compound & space group & functional & remark & result & experimental value \\
\hline
U$_3$BC$_2$ & C2/m & r2SCAN meta-GGA & - & magnetic moment 0.00 μB/atom & - \\
Al$_2$Nb$_7$O$_{11}$ & P-3m1 & r2SCAN meta-GGA & - & density 6.39 g/cm³; energy above competing phases 31 meV/atom; cohesive energy 6.72 eV/atom; states at Fermi level 0.13 per eV per atom & - \\
tetragonal Ba$_2$EuCu$_3$O$_6$ & - & r2SCAN meta-GGA & - & largest atomic moment 6.07 μB; magnetisation 0.00 T; size of the spin polarisation at Fermi level 0.0 %; lead of parallel spins over the best other order -117 meV per magnetic atom & - \\
Mg$_2$Ru$_4$SnSb & R-3m & r2SCAN meta-GGA & - & formation energy -0.18 eV/atom & - \\
MgCoF$_6$ & P2$_1$/c & r²SCAN+U & the magnetic order is undecided & largest atomic moment 0.88 μB; magnetisation 0.13 T; lead of parallel spins over the best other order 0.0 meV per magnetic atom & - \\
beta-LuAlB$_4$ & - & DFT (PBE) & - & formation energy -0.48 eV/atom & - \\
Rb$_5$K$_2$Te$_3$ & Cmcm & r²SCAN+rVV10 & - & density 2.83 g/cm³; energy above competing phases 43 meV/atom; cohesive energy 2.40 eV/atom; states at Fermi level 0.11 per eV per atom & - \\
RbKNa$_4$P$_2$ & P4/mmm & r2SCAN meta-GGA & - & magnetic moment 0.00 μB/atom & - \\
LiBeN & Pnma & r²SCAN+rVV10 & - & volume 8.6 Å³/atom & LiBeN (P21/c): volume = 8.58 Å³/atom (diffraction) \\
CsKPd & P6$_3$/mmc & r2SCAN meta-GGA & - & density 4.15 g/cm³; energy above competing phases 118 meV/atom; cohesive energy 1.79 eV/atom & - \\
Cs2GaF5 & P4/mmm & HSE06 hybrid DFT & - & magnetic moment 0.00 μB/atom & - \\
MnF4 & I41md & DFT (PBE) & - & volume 12.3 Å³/atom & - \\
Li2Zn3S4 & P-43m & DFT (PBE) & - & computed band gap 2.27 eV & - \\
Na$_5$AgBi$_2$ & I-42d & r²SCAN+rVV10 & - & bulk modulus 24 GPa & - \\
Tl2SiAs2 & C2/c & r²SCAN+rVV10 & - & magnetic moment 0.00 μB/atom & - \\
Zr$_2$CS & P-6m2 & r2SCAN meta-GGA & - & density 6.06 g/cm³; energy above competing phases 28 meV/atom; cohesive energy 7.01 eV/atom; states at Fermi level 0.13 per eV per atom & Zr2CS (P63/mmc): density = 6.2 g/cm³ (theoretical density from lattice parameters) \\